formula  space group  case  method  remark  result  experimental value
trigonal MgTiCl6  P3  -  PET-OMAD-S (machine-learned potential)  -  Hill shear modulus 7.14 GPa; isotropic Young's modulus in the Voigt–Reuss–Hill (VRH) scheme 18.08 GPa; highest phonon frequency at q = 0 for the cell used in the calculation 444.2 1/cm; E − E(R-3 ordering) 22.49 meV atom⁻¹; polycrystalline Poisson's ratio ν (Hill average) 0.266; polycrystalline P-wave velocity 2.970 km s⁻¹  -
monoclinic CsInSe3  Cc  -  LDA  doubtful: it includes the strain energy of another functional's geometry  ΔE_f -0.73 eV/atom  -
Xe  Fmmm  -  evGW0@r2SCAN  -  calculated E_g 10.19 eV  Xe (Fm-3m): band gap = 9.33 eV (limit of the j=3/2 exciton series)
orthorhombic Pb2ZnSnS4  Pmm2  -  SevenNet-0 (machine-learned potential)  without LO-TO splitting  maximum zone-center phonon frequency (no LO-TO splitting) 238 1/cm  -
Al3BAs3Sb  Amm2  -1% uniaxial strain along [001]  PET-OMat-S (machine-learned potential)  -  volume per atom 22.3 A^3/atom  -
orthorhombic Ti2NbB4  Immm  -  PET-MAD-S 1.6 (machine-learned potential)  -  softest optical mode frequency at q = 0 (negative if unstable) 223.4 1/cm  -
Cr2Cu5Ni  I4/mmm  -  r²SCAN  -  magnetic moment per atom 1.12 μ_B/atom  -
HCl  Pnma  at 1.5 GPa  rev-vdW-DF2  -  bulk modulus B_0 15 GPa  HCl (solid) at ambient pressure: bulk modulus = 0.79 GPa
Pb4Fe3O8Br  P4/mmm  at 3 GPa  SevenNet-0 (machine-learned potential)  -  volume per atom 15.1 A^3/atom  -
monoclinic Hf2N2O  C2/m  (001) biaxial strain, ε = +1%  PET-OMat-S+D3(BJ) (machine-learned potential)  -  volume per atom 11.9 A^3/atom  -
orthorhombic NaB6C  Amm2  (001) biaxial strain, ε = +3%  rMGGAC  -  calculated direct gap E_g,dir 1.792 eV  -
trigonal Li7Ag2  P-31m  -  MACE-MPA-0 (machine-learned potential)  without LO-TO splitting  maximum zone-center phonon frequency (no LO-TO splitting) 353 1/cm  -